Simulation summary

Calculations on LuYPd4Ag4 (space group Amm2) (spin-orbit: if heavy) with the bands' velocities (r2SCAN, with PBEsol's spin-orbit correction) yield a plasma frequency (r2SCAN, with any SOC correction) of 3.61 eV.

Calculations on CsCuGeTe$_3$ (space group P4cc, #103) with HSE yield a formation energy per atom of -0.45 eV atom⁻¹.

With G0W0@r2SCAN, with spin-orbit coupling where it matters, averaged at 300 K, over all directions, we obtain for CdPdO$_3$ (space group R$\bar{3}$, #148) (start: r²SCAN, carriers: electrons) a G0W0 avg. electron mass m* of 1.68 m_e.

With HSE, we obtain for delafossite CuRhO2 (space group R-3m) a calculated E$_{gap}$ of 2.30 eV. Experimentally, it has a band gap of 1.9 eV (3-layer polytype, powder, absorption edge in diffuse reflectance).

Calculations on Mg$_4$Cd$_3$ZnTe$_8$ (space group P$\bar{4}$, #81) with r2SCAN+rVV10 yield a bulk modulus of 41 GPa.

With r²SCAN, we obtain for TiNbB$_4$ (space group Immm, #71) a plasma energy ħω_p (r2SCAN) of 6.68 eV, an electrical resistivity of a square nanowire 8 nm wide at 300 K (r2SCAN) of 16.6 μΩ·cm, a Ziman resistivity ρ$_e$-ph at T = 77 K (r²SCAN) of 0.27 μΩ·cm, a Drude momentum relaxation time at T = 300 K calculated with r²SCAN of 18.4 fs, a temperature coefficient of the phonon-limited resistivity at 300 K in r2SCAN of 0.504 % per K and a ρ$_{max}$/ρ$_{min}$ over crystal directions in r2SCAN of 1.13.

With HSE, we obtain for ZrAl$_8$C$_7$ (space group R$\bar{3}$m, #166) a calculated E$_g$^dir of 1.16 eV, a ρ of 3.50 g/cm3 and an energy above the convex hull of competing phases of 13 meV per atom.

With DD-RSH-CAM with spin-orbit coupling, we obtain for Ba$_2$MoO$_5$ (space group Pna2$_1$, #33) a calculated E$_{gap}$ of 5.36 eV.